Computed values

As measured, Al2O4Sr (P21) has a band gap of 6.5 eV. HSE06 gives Al2O4Sr (C2, monoclinic) a theoretical band gap E_g of 5.86 eV.